HSE12s predicts that MgSc2O (space group R-3m) has an electronic DOS in a window of about ±0.2 eV centered on the Fermi energy of 0.489 states/eV per atom and a mean magnitude of the group velocity on the Fermi surface of 3.852 10⁵ m/s.
PET-MAD-S 1.6 (machine-learned potential) predicts that ordered GaP0.6As0.4 (space group R3m) has a lowest zone-center optical phonon frequency (negative if imaginary) of 48.07 cm^-1, an isotropic average of the lattice thermal conductivity tensor at 300 K of 34.02 W/(m·K), a lattice contribution to the thermal conductivity normal to the c axis at 300 K of 37.68 W/(m·K) and an average κ_L at 300 K (isotopically pure) of 34.94 W/(m·K).
DFT (PBEsol) predicts that K5PS (space group P4/mmm) has a stiffness matrix element C33 of 27.32 GPa, a stiffness matrix element C44 of 14.16 GPa, a Poisson's ratio from the Hill-averaged bulk and shear moduli of 0.243, a longitudinal wave velocity of the polycrystalline aggregate of 4.156 km s⁻¹, a transverse sound velocity v_t of the polycrystalline aggregate of 2.422 km s⁻¹ and a θ_D from elastic constants of 253.3 K.
DD-r2SCANH predicts that ordered Mg0.5Zn0.5O (space group P4/mmm) (at 5 GPa) has a computed E_g^dir of 6.088 eV. In the lab, Mg0.5Zn0.5O (alloy, P63mc) shows a band gap of 4.5 eV (film).
DFT (r2SCAN) gives AgCs2GaF6 (space group P-3m1) a m_e* of 0.59 mₑ.
HSE06+D3 gives montroydite (HgO) (space group Pnma) a mean atomic volume of 17.2 Å³ per atom. In experiments on HgO (Pnma), the volume is 16.07 Å³/atom (diffraction).
hybrid DFT (HSE06) predicts that NiZnSi (space group Imma) has an electronic DOS in a window of about ±0.2 eV centered on the Fermi energy of 0.366 states/eV per atom.
GFN1-xTB (tight binding) predicts that Ga2Al3P4As (space group Imm2) (remark: without LO-TO splitting) has a highest phonon wavenumber at q = 0 (without LO–TO splitting) of 411 cm^-1.